RuSF [P3m1, #156] was studied in DFT-LDA, where its near-Fermi-level density of states (DOS, window half-width ≈ 0.2 eV) equals 1.105 states/eV per atom, its average Fermi velocity equals 1.343 10⁵ m/s, its spin polarization near EF equals -5.17 % and its maximum atom-resolved spin moment equals 0.094 μ_B.

NaLiLaScTe4 [P2/m, #10] was studied in r²SCAN+rVV10 (remark: doubtful: it includes the strain energy of another functional's geometry), where its formation energy from the elements equals -1.50 eV atom⁻¹.

Within MS-PBEl, W3Ag [Immm, #71] (remark: doubtful: it includes the strain energy of another functional's geometry) is found to have a formation energy from the elements of 0.56 eV atom⁻¹.

BiCuOS [P4/nmm, #129] was studied in DFT (PBEsol), where its minimum optical phonon frequency ω_min at the Γ point (imaginary modes negative) equals 52.86 cm-1.

In2GaBSb2As2 [Pmm2, #25] was studied in r2SCAN meta-GGA, where its theoretical density equals 5.646 g cm⁻³, its mean nearest-neighbour distance equals 2.425 Å, its cell length a equals 4.112 Å, its lattice constant b equals 8.339 Å, its cell length c equals 6.034 Å and its avg. 1NN shell distance (As site) equals 2.478 Å.

Within DFT (PBEsol), Mg2TaN3 [C2/c, #15] is found to have a bulk modulus B of 154 GPa.

Within DFT-LDA, Ag2La3In [P4/mmm, #123] (remark: doubtful: it includes the strain energy of another functional's geometry) is found to have a formation energy from the elements of -0.33 eV atom⁻¹.

chalcopyrite ZnGeAs2 [I-42d] was studied in DFT (PBEsol), where its minimum optical phonon frequency ω_min at the Γ point (imaginary modes negative) equals 66.37 cm-1, its orientation-averaged phonon thermal conductivity at 300 K equals 17.50 W/(m K), its κph(300 K) perpendicular to the c axis equals 17.05 W/(m K), its lattice thermal conductivity parallel to c (300 K) equals 18.39 W/(m K) and its isotropic average of the lattice thermal conductivity tensor at 300 K in the absence of isotopic disorder equals 17.96 W/(m K). In experiments on it, the thermal conductivity is 11 W/(m K) (300 K) and the thermal conductivity is 0.11 W/(cm K) (300 K).

Within r2SCAN meta-GGA, KMg2Cd2As3 [R-3m, #166] is found to have a conduction-band effective mass of 0.07 mₑ.

CoMn [Pm-3m, #221] was studied in PBEsol+SOC, where its near-Fermi-level density of states (DOS, window half-width ≈ 0.4 eV) equals 0.898 states/eV per atom, its maximum atom-resolved spin moment equals 2.793 μ_B and its maximum absolute site-resolved orbital moment m_orb equals 0.041 μ_B.

Ba3W2O9 [R-3m, #166] was studied in r²SCAN+D3(BJ), where its ε∞ (isotropic average) equals 4.492, its long-wavelength refractive index n∞ averaged over polarisation directions equals 2.119 and its extraordinary minus ordinary refractive index equals -0.132.

Sr4As2N [I4/mmm, #139] was studied in r²SCAN+SOC (remark: doubtful: the average over energy may be far from the value at the Fermi level itself, and can even change the other way), where its near-Fermi-level density of states (DOS, window half-width ≈ 0.2 eV) equals 0.679 states/eV per atom.

Ca4TeSe3 [R-3m] was studied in DFT (PBEsol), where its conduction-band effective mass equals 0.36 mₑ.

Within HSE06 hybrid DFT, Ga4P2AsSb [P3m1, #156] is found to have a theoretical direct band gap of 0.325 eV and a directionally averaged hole effective mass (harmonic mean) of 0.194 mₑ.

Ti4MoWC4 [Pm, #6] was studied in TM, where its average volume per atom equals 11.5 Å³/atom.

Within PET-OMAD-S (machine-learned potential), InGaPSb [Pmm2, #25] is found to have a minimum optical phonon frequency ω_min at the Γ point (imaginary modes negative) of 29.61 cm-1.

CdZn4STe4 [I-4] was studied in LDA+U, where its conduction-band effective mass equals 0.10 mₑ.

SbSeBr [R3m, #160] was studied in DFT-LDA, where its formation energy from the elements equals -0.55 eV atom⁻¹.

Mo3Pd [Pm-3n, #223] was studied in DFT (PBEsol) (remark: without LO-TO splitting), where its highest-frequency Γ mode without LO–TO splitting equals 254 cm-1.

Within HSE06 hybrid DFT, InAl3P2Sb2 [P3m1] is found to have a theoretical direct band gap of 0.994 eV and a directionally averaged hole effective mass (harmonic mean) of 0.265 mₑ.

WVSiGe [Pmm2, #25] was studied in DFT (PBEsol), where its near-Fermi-level density of states (DOS, window half-width ≈ 0.2 eV) equals 0.672 states/eV per atom, its GH equals 60.09 GPa, its polycrystalline Young's modulus (Hill) equals 163.5 GPa, its Voigt-Reuss-Hill Poisson ratio ν_VRH equals 0.360, its aggregate compressional wave velocity VP equals 5.314 km s⁻¹ and its shear sound speed (polycrystalline) equals 2.484 km s⁻¹.

In3Al2AsSb4 [R3m, #160] (pressure: 1 GPa) was studied in HSE06 hybrid DFT, where its theoretical VBM–CBM gap equals 0.36 eV.

NaHgBiBr3Cl3 [P1, #1] was studied in r2SCAN meta-GGA (remark: without LO-TO splitting), where its highest-frequency Γ mode without LO–TO splitting equals 247 cm-1.

Ti2CrH2 [I4/mmm, #139] was studied in r2SCAN meta-GGA (remark: without LO-TO splitting), where its highest-frequency Γ mode without LO–TO splitting equals 1378 cm-1.

NbRu2Pt [P4/mmm] (+2.25% shear strain between [100] and [001]) was studied in r2SCAN meta-GGA, where its near-Fermi-level density of states (DOS, window half-width ≈ 0.2 eV) equals 0.702 states/eV per atom, its average Fermi velocity equals 4.905 10⁵ m/s, its strain energy per atom equals 5.170 meV atom⁻¹ and its shearing stress (τ) equals 4.996 GPa.

Within optB88-vdW, GeSb2Te4 [R3m, #160] (uniaxial [11-20] strain of +3%, laterally clamped) is found to have a theoretical direct band gap of 0.272 eV.

Within r²SCANh+SOC, AgAlSeS [I212121, #24] is found to have an energy of mixing ΔE_mix (reference states: AgAlSe2 and AgAlS2, both in space group I-42d) of 4.765 meV atom⁻¹.

Within N12, CuNiO2 [C2/m] (-0.5% biaxial strain in the (001) plane) is found to have a net spin moment of 0.25 Bohr magnetons per atom.

Within DFT (PBEsol), In3AlSb2As2 [C2, #5] (pressure: 0.5 GPa) (remark: without LO-TO splitting) is found to have a highest-frequency Γ mode without LO–TO splitting of 335 cm-1.

BaCdTe2 [I-4m2, #119] (in the BaCuTe2 lattice) was studied in SCAN+rVV10, where its near-Fermi-level density of states (DOS, window half-width ≈ 0.2 eV) equals 0.155 states/eV per atom and its average Fermi velocity equals 4.818 10⁵ m/s.

Within PBEsol0+SOC, LiCa2AgF6 [R3, #146] is found to have a theoretical VBM–CBM gap of 5.79 eV.

Within HSE06 hybrid DFT, MgCd3SeTe3 [R3m, #160] (shear strain of +2.4% between the [11-20] and [0001] directions) is found to have a theoretical VBM–CBM gap of 1.63 eV.